1. MnAu₈Cu₂ (C2/m), -0.75% (100) biaxial strain: DFT (r2SCAN) volume 16 Å^3/atom
2. Zn₂HgTe₃ (P1), uniaxially strained by -1.2% along [001]: hybrid DFT (HSE06) calculated bandgap 0.7 eV
3. ZnMoN2 (P63/mmc): DFT (r2SCAN) volume 10 Å^3/atom
4. Pt₄Ni₅ (I4/mmm), -0.8% (001) biaxial strain: DFT (r2SCAN) magnetic moment 0.6 μ_B/atom
5. L12 Fe₃Pt, -0.5% (111) biaxial strain: DFT (r2SCAN) Fermi velocity averaged over the Fermi surface 3.005 10⁵ m/s, electron spin polarization in an energy window around EF -78.22 %, maximum site-projected spin moment 3.052 μ_B, ΔE vs. the undeformed cell 0.002 meV atom⁻¹, mean in-plane stress σ∥ (positive = tensile) 0.496 GPa [measured: unstrained Fe3Pt (Pm-3m): ordered moment = 2.7 μB (for Fe)]
6. Ga₂AlAs₃ (F222): hybrid DFT (HSE06) density of states within about 0.2 eV of the Fermi energy 0.295 states/eV per atom
7. Hg₂Zn₄SSe₅ (Cm): PET-MAD-S 1.6 (machine-learned potential) formation energy -0.7 eV/atom
8. InRuGa (Cmcm): PET-OMat-S (machine-learned potential) shear modulus (VRH average) 43.15 GPa, VRH Young's modulus 111.7 GPa, ν_VRH 0.294, longitudinal acoustic velocity (polycrystalline average) 4.011 km/s, speed of sound (shear waves, polycrystal) 2.166 km/s, Debye temperature ΘD from the average sound velocity 278.9 K
9. MgHg₂ZnS₄ (R3m): PET-OMat-S (machine-learned potential) formation energy -0.6 eV/atom
10. CaCoNi₂Ga₄ (R-3m), -0.75% (10-10) biaxial strain: DFT (r2SCAN) calculated bandgap 0.0 eV
11. AlSb (P63/mmc): PET-OMAD-S (machine-learned potential) formation energy 0.0 eV/atom [measured: AlSb (F-43m): formation enthalpy = -50.4 kJ/mol (298 K, tabulated standard enthalpy)]
12. CaYSe₂ (P4/mmm): DFT (PBEsol) longitudinal acoustic velocity (polycrystalline average) 5.032 km/s, speed of sound (shear waves, polycrystal) 2.917 km/s, Debye temperature ΘD from the average sound velocity 335.1 K
13. VMoAlGe₃ (Cm), at the lattice parameters of VMoSiGe₃: DFT (r2SCAN) mean nearest-neighbour distance 2.621 Å, ⟨dNN⟩ (Al site, 10-fold coordination) 2.679 Å
14. Ca4SnTe5 (I4/mmm): PET-MAD-S 1.6 (machine-learned potential) formation energy -1.6 eV/atom
15. BaPb₃S₄ (Cmmm): DFT (PBEsol) K0 56 GPa
16. C14H8Fe2N6O4S4 (P-1): r2SCAN+D3(BJ) maximum site-projected spin moment 2.015 μ_B
17. NbSnAs (P4/nmm): DFT (r2SCAN) formation energy -0.2 eV/atom
18. MgZn₄S₃Se₂ (Imm2): DFT (PBEsol) effective mass of electrons 0.15 m₀
19. C11H8BrN3O (P-1), at 4 GPa: DFT-LDA hole conductivity effective mass (directional harmonic mean) 1.665 m₀
20. ZrFeRhGa (F-43m): RPA@r2SCAN formation energy -0.6 eV/atom
21. NpSi₂ (C2/c), uniaxially strained by +3.6% along [010], zero transverse strain: DFT (PBEsol) (remark: doubtful) ΔE vs. the undeformed cell 17.05 meV atom⁻¹
22. Sr₄P₂ClI (R-3m): PET-MAD-S 1.6 (machine-learned potential) shear modulus (VRH average) 19.88 GPa, VRH Young's modulus 49.23 GPa, elastic constant C11 64.67 GPa, elastic constant C12 19.81 GPa, elastic constant C13 17.50 GPa, elastic constant C33 46.77 GPa
23. KRuO3 (P21/c), +1% biaxial strain in the (001) plane: DFT (PBEsol) (remark: doubtful: two programs disagree under PBEsol) magnetic moment 0.2 μ_B/atom
24. TiPt₃Ag₂ (Cmmm): EAM (force field) (remark: doubtful: it relaxed to a cell whose proportions differ from the given one's by over 8%) K0 188 GPa